AlB2-type ZrB2, (0001) biaxial strain, ε∥ = -3.6%, ε⊥ = 0 by PET-MAD-S 1.6 (machine-learned potential) => strain energy per atom 40.64 meV atom⁻¹, mean in-plane stress σ∥ (positive = tensile) -19.67 GPa
FePt2Ni in P4/mmm, (110) biaxial strain, ε = +2% by PBEsol => near-EF spin polarization -52.95 %, largest local magnetic moment (spin contribution) 3.225 μ_B, strain energy per atom 13.37 meV atom⁻¹, mean in-plane stress σ∥ (positive = tensile) 8.617 GPa
L21 MnNi2Si by PBE => electronic DOS in a window of about ±0.2 eV centered on the Fermi energy 0.685 states/eV per atom, ⟨vF⟩ 3.982 10⁵ m/s, near-EF spin polarization -29.25 %, largest local magnetic moment (spin contribution) 3.233 μ_B
alpha-BeCl2 by PBE+D3(BJ) => V/N 22.0 Å^3/atom [experimental value: volume 22.58 Å³/atom (diffraction)]
HfTa3C4 in Pm-3m by r²SCAN => ν_VRH 0.200, longitudinal sound velocity vl (polycrystalline) 6.726 km s⁻¹, transverse elastic wave velocity in the polycrystal 4.120 km s⁻¹, elastic-constant Debye temperature TD 601.8 K
MnPdTi2O6 in R3 by PBEsol (remark: doubtful) => E_f -2.18 eV per atom
BaTi2O5 in C2, -3.6% biaxial strain in the (100) plane by PET-OMat-S+D3(BJ) (machine-learned potential) => strain energy per atom 26.04 meV atom⁻¹, mean in-plane stress σ∥ (positive = tensile) -9.867 GPa
β-tridymite SiO2 by non-SCC DFTB (tight binding) => V/N 16.2 Å^3/atom [experimental value: volume 15.23 Å³/atom (diffraction)]
InP in P63mc, cell parameters taken from InAs by PBE (remark: without LO-TO splitting) => highest optical phonon frequency at Γ 269 1/cm [experimental value: unstrained InP (zincblende, F-43m): highest zone-centre phonon 308.2 cm⁻¹ (4.2 K, quoted from earlier work)]
Pt in Fm-3m, at 3 gigapascals by GFN1-xTB (tight binding) => V/N 17.0 Å^3/atom [experimental value: Pt (Fm-3m) at ambient pressure: volume 15.09 Å³/atom (diffraction)]
ordered PbSn2S0.5Se2.5 in Cm, -1% axial strain in the [001] direction by HSE06@PBE (remark: doubtful: the step to a band edge, which was taken from another method's bands, may not hold here) => calculated bandgap energy 0.27 eV
ordered HfSnS3.5Se0.5 in Cm by PBEsol => V/N 23.1 Å^3/atom
ordered Mg0.5Cd0.5Te in I-42d by r2SCAN+rVV10 => V/N 34.0 Å^3/atom
HfGe3O8 in P2/m by PBE => hole effective mass mh* harmonically averaged over directions 1.598 m₀
InGaPAs in R3m by PET-MAD-S 1.6 (machine-learned potential) (remark: without LO-TO splitting) => highest optical phonon frequency at Γ 319 1/cm
Cd2SSe in P4/nmm by SevenNet-0 (machine-learned potential) (remark: doubtful: it includes the strain energy of another functional's geometry) => E_f -0.48 eV per atom
ordered IrGe0.25Si0.75 in Pmc21 by PBEsol => V/N 14.4 Å^3/atom
CdSnZn2O4 in Imm2, at 5 gigapascals by MACE-MPA-0+D3(BJ) (machine-learned potential) => V/N 13.8 Å^3/atom
Au2Pb in Fd-3m, (001) biaxial strain, ε = +2% by EAM (force field) => strain energy per atom 4.534 meV atom⁻¹, mean in-plane stress σ∥ (positive = tensile) 1.687 GPa
w-InN, -0.5% axial strain in the [0001] direction by AM05 => V/N 15.5 Å^3/atom [experimental value: unstrained InN (P63mc): volume 15.39 Å³/atom (diffraction)]
HfWO5 in I4mm by r2SCAN+rVV10 (remark: doubtful) => hole effective mass mh* harmonically averaged over directions 1.565 m₀
MgNiFe4O8 in R3m by r²SCAN => total magnetic moment per atom 1.57 μB per atom [experimental value: MgNiFe4O8 (alloy, Fd-3m): saturation moment per atom 0.2132 μB (nanostructure, 5 K, SQUID saturation magnetization)]
V6BiN2 in P312 by LDA => electronic DOS in a window of about ±0.2 eV centered on the Fermi energy 0.874 states/eV per atom
ordered SnS0.25Se0.75 in P4/mmm by PET-OMAD-S (machine-learned potential) (remark: without LO-TO splitting) => highest optical phonon frequency at Γ 162 1/cm
cubic LaAlO3, shear strain of +3.38% between the [001] and [110] directions by PET-MAD-S 1.6 (machine-learned potential) => lowest Γ-point phonon frequency excluding acoustic modes (imaginary reported as negative) 134.1 1/cm
ordered Hf0.5Zr0.5O2 in P-4m2 by rev-vdW-DF2 => V/N 11.2 Å^3/atom
GaBN2 in R3m by LDA (remark: without LO-TO splitting) => highest optical phonon frequency at Γ 1088 1/cm
SrTiO3 in R3m by PET-MAD-S 1.6+D3(BJ) (machine-learned potential) => lowest Γ-point phonon frequency excluding acoustic modes (imaginary reported as negative) 58.02 1/cm
BiSb in R3m, [0001] axis strained by +4.5%, remaining dimensions unchanged by PBEsol => lowest Γ-point phonon frequency excluding acoustic modes (imaginary reported as negative) 96.12 1/cm
CdP2 in Pa-3 by PET-MAD-S 1.6 (machine-learned potential) => relative energy E_rel (reference: P43212 structure) 358.5 meV atom⁻¹
Heusler Ni2ZnGe, at 6 gigapascals by r²SCAN => lowest Γ-point phonon frequency excluding acoustic modes (imaginary reported as negative) 165.5 1/cm
NbMo2ReS8 in P-6m2, (0001) biaxial strain, ε = -0.5% by PBE+D3(BJ) => cell length a 3.187 Å, unit cell dimension c 23.76 Å, ρ 5.781 g/cm³, average nearest-neighbor distance ⟨dNN⟩ 2.410 Å, minimum first-shell coordination distance d_min of Re 2.386 Å, longest center-to-vertex distance in the Re coordination polyhedron 2.386 Å